Computed values

Compound & Space group & experiment & Method & Remark & Elastic stiffness coefficient c44 [GPa] & Poisson's ratio νH in the Hill approximation & Longitudinal sound velocity vl (polycrystalline) [km s⁻¹] & vt (polycrystal) [km s⁻¹] & Debye temperature from elastic constants [K] \\
\hline
CuAu-ordered copper indium selenide & - & CuInSe2 (I-42d): Poisson's ratio 0.35 (polycrystal, 295 K, from pulse-echo speeds of sound), longitudinal speed of sound 4.143 km/s (polycrystal, 295 K, ultrasonic pulse-echo); CuInSe2 (chalcopyrite, I-42d): Debye temperature 222 K (calorimetric, 0 K value, low-temperature specific heat); CuInSe2 (diamond-like, I-42d): transverse speed of sound 2.1 km/s (literature experiment) & DFT (PBEsol) & doubtful & 30.01 & 0.349 & 3.986 & 1.921 & 222.6 \\
TiNb4AlC2 & P-6m2 & - & PET-OMAD-S (machine-learned potential) & - & 62.29 & 0.287 & 6.244 & 3.413 & 464.6 \\